Computed values

1. layered lithium cobalt dioxide (R-3m, No. 166): vdW-DF3-opt2 E_form -1.68 eV per atom; vs lab value: formation enthalpy = -679.6 kJ/mol (powder, 300 K)
2. SmBiW2O9 (Pnma): DFT-LDA E_form -2.61 eV per atom
3. Heusler Ni2NbAl: revPBE+D3 E_form -0.46 eV per atom
4. wolframite indium orthoniobate: BEEF-vdW E_form -2.24 eV per atom
5. β-AgI (P63mc): HSE06, corrected for spin-orbit coupling E_form -0.41 eV per atom; vs lab value: formation enthalpy = -14.9 kcal/mol, or -0.323 eV/atom (hexagonal)
6. CsDyZnTe3 (Cmcm): MS2 E_form -1.13 eV per atom
7. sylvanite (AgAuTe4): r2SCAN0 E_form -0.12 eV per atom
8. thiospinel CuV2S4: r2SCAN+D4 E_form -1.01 eV per atom
9. CdI2-type vanadous chloride: PET-OMATPES (a learned potential that was trained on r2SCAN), at its own relaxed structure and not DFT's E_form -1.69 eV per atom; vs lab value: formation enthalpy = -452 kJ/mol, or -1.56 eV/atom (298 K)
10. In4(P2S6)3 (P21/c, No. 14): vdW-DF-cx E_form -0.40 eV per atom
11. Pd2In3 (P-3m1, No. 164): PET-OMat (a learned potential that was trained on PBE), at its own relaxed structure and not DFT's E_form -0.47 eV per atom; vs lab value: formation enthalpy = -285 kJ/mol (at 300 K, by direct drop calorimetry)
12. LiSn2As2 (R-3m, No. 166): r2SCAN meta-GGA E_form -0.29 eV per atom